Computed values

crystal  space group  experiment  theory  remark  result
Pb₅Hg₂Rh₃Cs₂  P6̄2m  -  r²SCAN  -  volume 31.8 Å³/atom
Ag₅Cs₁₃F₁₉  P1̄  -  r²SCAN  the magnetic order is undecided  net moment 0.03 μB/atom
MnNb  Pm3̄m  -  r²SCAN  -  energy of formation 0.02 eV/atom
β-MnO2  P42/mnm  -  PBE+U  -  lead of the best altermagnetic order over the best other 4.3 meV per magnetic atom; mean altermagnetic splitting 0.077 eV; largest altermagnetic splitting 0.63 eV
MoO₃  Cmcm  MoO3 (Pnma): volume = 12.69 Å³/atom (diffraction)  r2SCAN+rVV10  -  volume 14.1 Å³/atom
Zn₂Rh₂Sr  I4/mmm  -  PBE  -  energy of formation -0.31 eV/atom
FeAgO₃  R3̄c  -  r²SCAN  -  density 6.82 g/cm³; cohesive energy 3.94 eV/atom; states at Fermi level 0.71 per eV per atom
Gd₆Na₂C₃F₈  P3̄m1  -  PBE  -  computed least direct gap 1.22 eV
Fe₂NaO₃  P3̄m1  volume = 10.42 Å³/atom (diffraction)  r²SCAN  -  volume 10.3 Å³/atom
SnGaSr  P6₃/mmc  -  r²SCAN  -  bulk modulus 43 GPa
cubic perovskite CoSrO₃  -  ordered moment = 2.1 μB (cubic perovskite, polycrystal, for Co, electrochemical synthesis), net moment = 0.5 μB/atom (on a bulk sample)  r²SCAN  -  largest atomic moment 2.28 μB; magnetisation 0.64 T; size of the spin polarisation at Fermi level 62 %; lead of parallel spins over the best other order 35 meV per magnetic atom
CuCsCl₂  P3₂21  -  HSE06 under pressure (with r2SCAN+rVV10's cells and pressures)  -  least direct HSE06 gap's slope with the logarithm of the volume -1.49 eV
AlScBe₂O₅  Cc  -  PBE  -  density 3.42 g/cm³; energy above competing phases 133 meV/atom; cohesive energy 6.31 eV/atom
VF₄  Cmme  VF4 (P21/m): density = 3.15 g/cm³  r2SCAN+U+rVV10  -  density 2.48 g/cm³; energy above competing phases 47 meV/atom
TlCoMn3O8  Cm  -  r2SCAN+rVV10  -  largest atomic moment 2.47 μB; magnetisation 0.00 T; lead of parallel spins over the best other order -23 meV per magnetic atom
BeMoO4  I-4  -  r²SCAN  -  density 2.44 g/cm³; cohesive energy 5.82 eV/atom
VNbBr₆  C2  -  r2SCAN+U+rVV10  -  energy of formation -1.08 eV/atom
Ti₂KF₆  P1̄  -  r2SCAN+U  -  density 3.08 g/cm³; energy above competing phases 42 meV/atom; states at Fermi level 0.24 per eV per atom
xifengite (Fe₅Si₃)  -  formation enthalpy = -245 kJ/mol (298 K)  r²SCAN  -  energy of formation -0.24 eV/atom
Si₇O₂N₇H₃  P1  -  PBEsol  -  density 2.24 g/cm³
BaBeBF₇  R3m  -  r²SCAN  -  volume 13.8 Å³/atom
Rb2Pt3Se4  Fmmm  -  HSE06  -  energy of formation -0.85 eV/atom
PbSnSeS  Pmn21  -  r2SCAN+rVV10  -  density 6.81 g/cm³; cohesive energy 3.65 eV/atom
PbCdCl4  I41/amd  -  DD-RSH-CAM with spin-orbit coupling  -  computed band gap 4.63 eV